{"formula": "MgSnF₆", "sg": "Fm3̄m, no. 225", "xc": "HSE06+BSE", "binding energy Eb of the lowest-energy direct exciton [eV]": 2.637, "optical gap (lowest bright exciton) [eV]": 5.582, "refractive index n at 589 nm with electron-hole interaction": 1.433}
{"formula": "U₄Ir₄TlIn", "sg": "P4/m, no. 83", "case": "(001) in-plane biaxial strain of +1.5%", "xc": "r2SCAN", "DOS near EF (about ±0.2 eV) [states/eV per atom]": 1.188, "spin polarisation in the vicinity of the Fermi level [%]": 45.07, "maximum site-projected spin moment [μ_B]": 1.839}
{"formula": "Cd3Zn4Te7", "sg": "Cm", "xc": "BEEF-vdW", "effective mass of electrons [m0]": 0.07}
{"formula": "V₂O₅", "sg": "Pbam, no. 55", "xc": "LDA", "theoretical minimum direct band gap [eV]": 1.250, "expt.": "V2O5 (Pmmn): smallest direct gap = 2.3 eV (powder, diffuse reflectance)"}
{"formula": "CoZn₆Pd", "sg": "P4/mmm, no. 123", "case": "under 20 GPa pressure", "xc": "WC", "DOS near EF (about ±0.2 eV) [states/eV per atom]": 0.456}
{"formula": "SrCd₂Pt", "sg": "Cmcm, no. 63", "xc": "PET-OMat-S (machine-learned potential)", "remark": "without LO-TO splitting", "highest-frequency Γ mode without LO–TO splitting [cm^-1]": 135}
{"formula": "MgHg7S4Se4", "sg": "P3m1", "case": "+2.4% biaxial strain in the (11-20) plane", "xc": "r2SCAN", "strain perpendicular to the (112̄0) plane [%]": -2.650}
{"formula": "C3H9ClSi", "sg": "P21/m", "case": "+2% biaxial strain in the (100) plane", "xc": "HSE06+D3", "largest Cl–ligand distance in the first coordination shell [Å]": 2.100, "strain perpendicular to the (100) plane [%]": -0.894}
{"formula": "Pb3STe2", "sg": "P3m1", "xc": "HSE06", "theoretical band gap Eg [eV]": 1.19}
{"formula": "cubic perovskite LaCuO₃", "xc": "HSE06", "DOS near EF (about ±0.2 eV) [states/eV per atom]": 0.175}
{"formula": "Hf2Co2Ag", "sg": "P4/mbm", "xc": "PET-OMat-S (machine-learned potential)", "K0 [GPa]": 143}
{"formula": "Al₃B₂As₄Sb", "sg": "Cm, no. 8", "xc": "evGW@r2SCAN", "theoretical band gap Eg [eV]": 1.64}